Zr2Fe2Ga intermetallic in P4/mbm, tetragonal / DFT-r2SCAN / partial DOS of Zr 4d states at EF per eV and Zr atom: 0.88 / partial DOS of Fe 3d states at EF per eV and Fe atom: 0.77 / partial DOS of Ga 4s states at EF per eV and Ga atom: 0.020 / partial DOS of Ga 4p states at EF per eV and Ga atom: 0.39
rubidium magnesium fluoride Rb2Mg3F8 in C2/m, monoclinic / DFT-HSE06 / calculated electronic band gap: 8.34 eV
BaAgSn3 in I4mm / DFT-r2SCAN / DOS at the Fermi level: 0.25 per eV per atom
cesium silver strontium fluoride Cs2AgSrF6 in I4/mmm, tetragonal / r2SCAN shifted to the HSE06 gap / n⊥c (λ = 589 nm): 1.59 / n (E ∥ c, λ = 589 nm): 1.64
BaAg2GaGe in P4/nmm / DFT-r2SCAN / V/N: 23.2 Å³ per atom
Mg4Sn intermetallic in Imma, orthorhombic / DFT-r2SCAN / electric field gradient (EFG) Vzz at tin nuclei: -0.90 ×10²¹ V/m² / EFG asymmetry parameter η at the Sn site: 0.98
HfIrZn11 in C2/m / DFT-r2SCAN / CIELAB lightness L*: 79 / CIELAB a* (+ red, − green): 3 / CIELAB yellow-blue coordinate b*: 3 / C*: 4
scandium palladium silicide Sc4Pd7Si2 in Pbam, orthorhombic / DFT-r2SCAN / maximum ρλ over the transport axes: 79.9 ×10⁻¹⁶ Ω m²
Li3ScBr4Cl2 in C2, monoclinic / DFT-HSE06 / calculated electronic band gap: 4.59 eV
Ca5Ag4Al intermetallic in P4/mmm, tetragonal / DFT-r2SCAN / ħω_p: 5.41 eV / Fermi velocity vF (rms): 6.76 ×10⁵ m/s / λ × ρ0: 12.8 ×10⁻¹⁶ Ω m² / lowest free-carrier plasma energy: 4.75 eV / maximum Drude plasma frequency: 5.72 eV / resistivity–mean free path product along the best axis: 11.0 ×10⁻¹⁶ Ω m²
scandium nickel iridium boride ScNi2IrB in P4/mmm, tetragonal / DFT-r2SCAN / ħω_p: 3.75 eV / Fermi velocity vF (rms): 4.20 ×10⁵ m/s / λ × ρ0: 16.1 ×10⁻¹⁶ Ω m² / lowest free-carrier plasma energy: 3.73 eV / maximum Drude plasma frequency: 3.76 eV / resistivity–mean free path product along the best axis: 16.0 ×10⁻¹⁶ Ω m²
aluminum tin sulfide Al4SnS7 in Pc, monoclinic / DFT-r2SCAN / per-atom electron population of the occupied Al(3p) states: 1.6 / per-atom electron population of the occupied Sn(5s) states: 1.9 / Sn 5s-band center vs. VBM (occupied states): -4.59 eV / per-atom electron population of the occupied Sn(5p) states: 1.6 / per-atom electron population of the occupied S(3p) states: 4.7 / S 3p-band center vs. VBM (occupied states): -2.35 eV
SrFe2Ga3 intermetallic in Cmcm, orthorhombic / DFT-r2SCAN / nearest-neighbour Fe–Ga distance: 2.49 Å / nearest-neighbour Sr–Ga distance: 3.21 Å
copper magnesium manganese oxide Cu2MgMn3O8 in P4332, cubic / DFT-HSE06 / calculated electronic band gap: 0.82 eV
Rb4GeO4 in P21/c / DFT-r2SCAN / V/N: 20.8 Å³ per atom [experiment: volume = 20.65 Å³/atom (diffraction)]
Mg2AgGaAl intermetallic in P21/m, monoclinic / DFT-r2SCAN / DOS at the Fermi level: 0.25 per eV per atom